Computed values

LaScO3 with the perovskite structure ((001) film at +3% biaxial strain, space group P21/m, pseudocubic axes a ≤ b) was studied in r2SCAN+rVV10 (remark: not checked against measurements), where its cell length a equals 4.163 Å, its cell parameter along the b axis equals 4.163 Å, its unit-cell dimension c equals 3.958 Å, its volume per f.u. equals 68.57 Å3, its mean metal–anion–metal bridging angle between octahedra equals 148.0 degrees and its maximum lattice angle deviation from 90° equals 1.4 degrees.

Sr2ZrO4 in the Ruddlesden-Popper structure ((001) film at 0% biaxial strain, space group P42/ncm, the ideal Ruddlesden-Popper cell's axes a ≤ b) was studied in r2SCAN+rVV10 (remark: not checked against measurements), where its cell length a equals 4.140 Å, its cell parameter along the b axis equals 4.140 Å, its unit-cell dimension c equals 12.509 Å, its volume per f.u. equals 107.20 Å3 and its mean metal–anion–metal bridging angle between octahedra equals 170.0 degrees.

Within r²SCAN, ZrO2 in the polar orthorhombic Pca2₁ phase with Al on 6.25% of the cation sublattice, layered by filling adjacent cation planes ⊥ b in turn, and charge-compensating vacancies on 1.56% of O sites (stress-free, Zr30Al2O63 cell) (remark: not checked against measurements) is found to have an a-axis lattice parameter of 5.288 Å, a unit-cell edge b of 5.059 Å and a cell length c of 5.097 Å.

Within DFT-LDA, wurtzite AlN with Sr on 8.33% of the cation sites and Ge on 8.33% of the cation sites (stress-free, one quasi-random Al40Sr4Ge4N48 cell) (remark: not checked against measurements) is found to have an a-axis lattice parameter of 3.153 Å and a cell length c of 5.065 Å.

Within GGA-PBEsol, w-AlN with 6.25% O on the anion sublattice and 2.08% compensating vacancies on the cation sublattice ((0001) film at -1% biaxial strain, Al47N45O3 cell) (remark: not checked against measurements) is found to have an a-axis lattice parameter of 3.083 Å and a cell length c of 5.002 Å.

CrB-type YGe (axes c < a < b) was studied in RPBE, where its a-axis length equals 4.327 Å, its unit-cell edge length b equals 10.856 Å and its cell length c equals 4.005 Å. In experiments on YGe (Cmcm), a = 4.262, b = 10.694, c = 3.941 Å (powder, diffraction, on the paper's own axes).

Within DFT-LDA, layered hexagonal Al0.75Sc0.25N with Ge donors on 6.25% of the cation sublattice and compensating metal-site vacancies on 2.08% of it, flat layers imposed (stress-free, one quasi-random Al32Sc12Ge3N48 cell) (remark: not checked against measurements) is found to have an a-axis lattice parameter of 3.376 Å and a cell length c of 4.226 Å.

oxygen-deficient ferroelectric o-phase ZrO2 (Pca2_1), uncompensated, O-site vacancy fraction 1.56% ((001) film at +2% biaxial strain, Zr32O63 cell) was studied in r²SCAN (remark: not checked against measurements), where its a-axis lattice parameter equals 5.390 Å, its unit-cell edge b equals 5.174 Å and its cell length c equals 5.033 Å.

wurtzite GaN co-doped with Mg (8.33% of cation sites) and Zr (8.33% of cation sites) ((0001) film at +2% biaxial strain, one quasi-random Ga40Mg4Zr4N48 cell) was studied in r²SCAN (remark: not checked against measurements), where its a-axis lattice parameter equals 3.304 Å and its cell length c equals 5.137 Å.

rock salt GaN with Sc on 58.3% of the cation sites (stress-free, one quasi-random Sc28Ga20N48 cell) was studied in GGA-PBEsol, where its a-axis lattice parameter equals 4.377 Å.

Within DFT-LDA, B-doped wurtzite Al0.67Sc0.33N with B on 8.33% of cation sites ((0001) film at +2% biaxial strain, one quasi-random Al28Sc16B4N48 cell) (remark: not checked against measurements) is found to have an a-axis lattice parameter of 3.294 Å and a cell length c of 4.680 Å.

CsCl-type LaIn was studied in RPBE (remark: the lattice has imaginary phonons at 295 K in one or more functionals), where its a-axis length equals 4.008 Å. Experiment gives it a = 3.985 Å (CsCl type, 298 K).

Within r2SCAN+rVV10, La-substituted polar orthorhombic Hf0.5Zr0.5O2 with La on 6.25% of cation sites and 1.56% of the O sites vacant to compensate it ((111) film at -2% biaxial strain, one quasi-random Hf15Zr15La2O63 cell) (remark: not checked against measurements) is found to have an a-axis lattice parameter of 5.233 Å, a unit-cell edge b of 5.035 Å and a cell length c of 5.090 Å.

rock salt AlN with Er on 50% of the cation sites (stress-free, one quasi-random Al24Er24N48 cell) was studied in GGA-PBEsol (remark: not checked against measurements), where its a-axis lattice parameter equals 4.532 Å.

Within GGA-PBEsol, zinc blende AlN doped with Ge on 18.8% of cation sites, charge-compensated by cation vacancies on 6.25% of cation sites (stress-free, one quasi-random Al36Ge9N48 cell) (remark: not checked against measurements) is found to have an a-axis lattice parameter of 4.393 Å.

Within r2SCAN+rVV10, (Y, F) co-substituted perovskite SrTiO3 (1 Y on Ti sites and 1 F on O sites per 4 formula units) (lowest arrangement found, stress-free, space group P1, pseudocubic axes a ≤ b ≤ c) (remark: not checked against measurements) is found to have a cell length a of 3.938 Å, a cell parameter along the b axis of 4.003 Å, a unit-cell dimension c of 4.058 Å, a volume per f.u. of 63.98 Å3, a mean metal–anion–metal bridging angle between octahedra of 162.7 degrees and a maximum lattice angle deviation from 90° of 0.3 degrees.

Within r2SCAN+rVV10, Mg-substituted polar orthorhombic Hf0.5Zr0.5O2 with Mg on 3.12% of cation sites and 1.56% of the O sites vacant to compensate it ((001) film at 0% biaxial strain, one quasi-random Zr16Hf15MgO63 cell) (remark: not checked against measurements) is found to have an a-axis lattice parameter of 5.241 Å, a unit-cell edge b of 5.038 Å and a cell length c of 5.075 Å.

layered hexagonal (held flat) Al0.67Sc0.33N with Y on 8.33% of the cation sites (clamped to the wurtzite phase's (0001) plane at +2% biaxial strain, one quasi-random Al28Sc16Y4N48 cell) was studied in GGA-PBEsol (remark: not checked against measurements), where its a-axis lattice parameter equals 3.400 Å and its cell length c equals 4.455 Å.

TiO2 (anatase) ((001) film strained 50% of the way to the lattice of LaNiO3, space group I41/amd, the ideal anatase cell's axes a ≤ b) was studied in r2SCAN+rVV10 (remark: not checked against measurements), where its cell length a equals 3.790 Å, its cell parameter along the b axis equals 3.790 Å, its unit-cell dimension c equals 9.472 Å and its volume per f.u. equals 34.02 Å3.

Within GGA-PBEsol, ZnO:Mg (33.3 cat%), layered hexagonal structure with the layers fixed flat (clamped to the wurtzite phase's (0001) plane at +2% biaxial strain, one quasi-random Zn32Mg16O48 cell) (remark: not checked against measurements) is found to have an a-axis lattice parameter of 3.310 Å and a cell length c of 4.590 Å.

Within GGA-PBEsol, Yb-doped wurtzite AlN with Yb on 4.17% of cation sites (stress-free, one quasi-random Al46Yb2N48 cell) (remark: not checked against measurements) is found to have an a-axis lattice parameter of 3.139 Å and a cell length c of 5.006 Å.

(Y, Al) co-substituted perovskite SrTiO3 (2 Y on Sr sites and 2 Al on Ti sites per 8 formula units) (one quasi-random cell, stress-free, space group P1, pseudocubic axes a ≤ b ≤ c) was studied in r2SCAN+rVV10 (remark: not checked against measurements), where its cell length a equals 3.838 Å, its cell parameter along the b axis equals 3.846 Å, its unit-cell dimension c equals 3.849 Å, its volume per f.u. equals 56.82 Å3, its mean metal–anion–metal bridging angle between octahedra equals 163.8 degrees and its maximum lattice angle deviation from 90° equals 0.1 degrees.

orthorhombic ZrPdSb (space group #62) (axes b < a < c) was studied in r²SCAN, where its a-axis length equals 6.844 Å, its unit-cell edge length b equals 4.333 Å and its cell length c equals 7.978 Å. When it is measured, a = 6.814, b = 4.289, c = 7.87 Å (diffraction, on the paper's own axes).

Within HSE, wurtzite-type AlN with scandium on 41.7% of the cation sites, filling adjoining basal planes sequentially (stress-free, Al28Sc20N48 cell) is found to have an a-axis lattice parameter of 3.272 Å and a cell length c of 5.155 Å.

Within GGA-PBEsol, wurtzite Al0.75Sc0.25N doped with Hf (12.5% of cation sites), charge-compensated by cation vacancies (4.17% of cation sites) (stress-free, one quasi-random Al28Sc12Hf6N48 cell) (remark: not checked against measurements) is found to have an a-axis lattice parameter of 3.343 Å and a cell length c of 4.787 Å.

Be-doped Al0.67Sc0.33N in the planar-constrained layered hexagonal phase (6.25% cation substitution, compensating vacancies at 2.08% of N sites) (stress-free, one quasi-random Al29Sc16Be3N47 cell) was studied in r²SCAN (remark: not checked against measurements), where its a-axis lattice parameter equals 3.419 Å and its cell length c equals 4.298 Å.

Within GGA-PBEsol, Ti-site co-substituted SrTiO3 perovskite (1 Zn + 2 Ta, 8-f.u. cell) (lowest arrangement found, stress-free, space group P1, pseudocubic axes a ≤ b ≤ c) (remark: not checked against measurements) is found to have a cell length a of 3.905 Å, a cell parameter along the b axis of 3.913 Å, a unit-cell dimension c of 3.971 Å, a volume per f.u. of 60.68 Å3, a mean metal–anion–metal bridging angle between octahedra of 168.3 degrees and a maximum lattice angle deviation from 90° of 0.1 degrees.

Within r²SCAN, AlN in the flat-layer P6_3/mmc-type hexagonal structure (planarity imposed), with Zn on 8.33% and Ta on 4.17% of cation sites (stress-free, one quasi-random Al42Zn4Ta2N48 cell) (remark: not checked against measurements) is found to have an a-axis lattice parameter of 3.318 Å and a cell length c of 4.211 Å.

wurtzite Al0.75Sc0.25N doped with Si (6.25% of cation sites), charge-compensated by cation vacancies (2.08% of cation sites) ((0001) film at 0% biaxial strain, one quasi-random Al32Sc12Si3N48 cell) was studied in r2SCAN+rVV10 (remark: not checked against measurements), where its a-axis lattice parameter equals 3.212 Å and its cell length c equals 4.992 Å.

Within r²SCAN, zinc-blende-type AlN alloyed with B at a cation fraction of 25% (stress-free, one quasi-random Al36B12N48 cell) (remark: not checked against measurements) is found to have an a-axis lattice parameter of 4.195 Å.

layered hexagonal (held flat) AlN with Ca on 8.33% of the cation sites and Si on 8.33% of the cation sites (clamped to the wurtzite phase's (0001) plane at +1% biaxial strain, one quasi-random Al40Ca4Si4N48 cell) was studied in GGA-PBEsol (remark: not checked against measurements), where its a-axis lattice parameter equals 3.180 Å and its cell length c equals 4.405 Å.

wurtzite GaN ((0001) film at +3% biaxial strain) was studied in DFT-LDA (remark: not checked against measurements), where its a-axis lattice parameter equals 3.247 Å and its cell length c equals 5.066 Å.